[HSE06 hybrid DFT] Sn3GeO8 in P2/m: calculated band gap = 2.9 eV
[r2SCAN meta-GGA] SnZnNi in F-43m, No. 216: calculated band gap = 0.0 eV
[HSE06 hybrid DFT] MoSnTiO₇ in P2₁/c, No. 14: calculated band gap = 2.8 eV
[G0W0 with spin-orbit coupling] LN-type SnZnO₃: calculated band gap = 3.7 eV; vs measured: band gap 3.4 eV
[GW (G₀W₀@r2SCAN)] Sc₂Te₃ in C2/m, No. 12: calculated band gap = 1.1 eV
[HSE06 hybrid DFT] BeAg₂SiSe₂S₂ in Pc, No. 7: calculated band gap = 3.0 eV
[DD-r2SCANH with spin-orbit coupling] SbAs3Se6 in P21/m: calculated band gap = 0.8 eV
[HSE06 hybrid DFT] Ir₃Si₇ in Im-3m, No. 229: calculated band gap = 0.8 eV
[HSE06+D3] HgZn2S3 in Cmc21: calculated band gap = 2.3 eV
[r2SCANh] W₈HgPbBa₂₂O₄₈ in P-1, No. 2: calculated band gap = 3.5 eV
[HSE06 hybrid DFT] Cd2ZnTe2Se in Cmc21: calculated band gap = 1.8 eV
[evGW0] ordered Ge₀.₆₈₇₅Si₀.₃₁₂₅O₂ in Cmmm, No. 65: calculated band gap = 5.2 eV
[HSE06+D3] K5SbSe4 in Cmc21: calculated band gap = 1.9 eV
[HSE06 hybrid DFT] Mo₂O₃ in Pbcn, No. 60: calculated band gap = 1.8 eV
[HSE06 hybrid DFT] Al₃MgCu₂PS₅ in P-4, No. 81: calculated band gap = 2.7 eV
[HSE06 hybrid DFT] Tl2Ba21F48 in Cmmm: calculated band gap = 5.3 eV
[HSE06 hybrid DFT] SrCe2O4 in Pnma: calculated band gap = 2.0 eV
[r2SCAN+rVV10] Mg2Ga4O2S5Cl2 in P-3m1: calculated band gap = 1.1 eV
[r2SCAN meta-GGA] Ir₈SnSi₁₃S₁₁ in P1, No. 1: calculated band gap = 0.7 eV
[r2SCAN meta-GGA] In₂CuAgSe₄ in I-4, No. 82: calculated band gap = 0.1 eV; vs measured: In2CuAgSe4 (alloy, I-42d): band gap 1.09 eV (film, 300 K, optical transmission)
[DD-RSH-CAM with spin-orbit coupling] Si₂AsH₄ in R-3, No. 148: calculated band gap = 7.4 eV
[r2SCAN+U] BaPbCdF6 in P3m1: calculated band gap = 4.0 eV
[HSE06 hybrid DFT] Sr₅CsN₁₀ in Cmmm, No. 65: calculated band gap = 0.0 eV
[r2SCAN meta-GGA] Nb2Re4Ni6P11S2 in R3m: calculated band gap = 0.0 eV